{"formula": "MnAl (manganese aluminum)", "sg": "Pm-3m, no. 221", "xc": "DFT-r2SCAN", "remark": "not the ground state; doubtful", "DOS near EF (about ±0.4 eV) [states/eV per atom]": 1.078}
{"formula": "1T-SnSe2", "sg": "P-3m1", "xc": "MACE-MPA-0+D3(BJ) (machine-learned potential)", "elastic tensor component C44 [GPa]": 7.73, "Hill-averaged Poisson ratio": 0.254}
{"formula": "lithium niobite (LiNbO2)", "case": "-1.2% axial strain in the [0001] direction", "xc": "DFT-PBEsol", "harmonic average of the effective mass of holes over crystal directions [m₀]": 0.609, "total energy per atom referenced to zero strain [meV/atom]": 1.158, "applied uniaxial stress (σ > 0 for tension) [GPa]": -3.008}
{"formula": "HfZrVTe6", "sg": "P3m1, no. 156", "case": "[1-100] axis strained by +4.5%, remaining dimensions unchanged", "xc": "DFT-PBE", "total magnetic moment per atom [μB/atom]": 0.15}
{"formula": "VPtSe4", "sg": "P2/m, no. 10", "xc": "vdW-DF-cx", "total magnetic moment per atom [μB/atom]": 0.20}
{"formula": "Sc2AlN3", "sg": "P-3m1", "xc": "DFT-r2SCAN", "electron effective mass [m₀]": 0.34}
{"formula": "La2ScAlO6", "sg": "I4/m, no. 87", "xc": "DFT-r2SCAN", "unit-cell edge length a [Å]": 5.524, "cell length c [Å]": 7.884, "density [g/cc]": 6.154, "avg. NN distance rNN [Å]": 2.037, "minimum first-shell distance around La [Å]": 2.493, "longest La–neighbour distance in the first coordination sphere [Å]": 2.763}
{"formula": "ScVSe2Te2", "sg": "P-6m2, no. 187", "case": "(0001)-plane biaxial strain: -1%", "xc": "PBE+D3(BJ)", "lattice strain perpendicular to the (0001) planes [%]": 0.362}
{"formula": "HfNbS4", "case": "sheet, under an in-plane biaxial strain of -1%", "xc": "DFT-r2SCAN", "calculated E_gap [eV]": 0.00}
{"formula": "SrBaZr2O6", "sg": "P4/mmm, no. 123", "xc": "MACE-MPA-0 (machine-learned potential)", "E_f [eV per atom]": -3.36}
{"formula": "Sc2In3GaN6", "sg": "Cm, no. 8", "case": "(001)-plane biaxial strain: -2.4%", "xc": "PET-MAD-S 1.6 (machine-learned potential)", "average volume per atom [Å³/atom]": 11.4}
{"formula": "Li2CdPb", "sg": "Fm-3m, no. 225", "xc": "PET-MAD-S 1.6 (machine-learned potential)", "average volume per atom [Å³/atom]": 19.6, "experiment": "volume 18.71 Å³/atom (diffraction)"}
{"formula": "ZnCdTa2O7", "sg": "Imma, no. 74", "xc": "DFT-PBEsol", "harmonic average of the effective mass of holes over crystal directions [m₀]": 1.270}
{"formula": "HfZrSiN3", "sg": "P3m1, no. 156", "xc": "DFT-r2SCAN", "E_f [eV per atom]": -1.18}
{"formula": "GeO (germanium monoxide)", "case": "sheet", "xc": "PW91", "calculated E_gap [eV]": 2.47}
{"formula": "PtSn4", "sg": "Ccce, no. 68", "case": "[001] axis strained by +3%, remaining dimensions unchanged", "xc": "DFT-PBE", "DOS near EF (about ±0.2 eV) [states/eV per atom]": 0.305}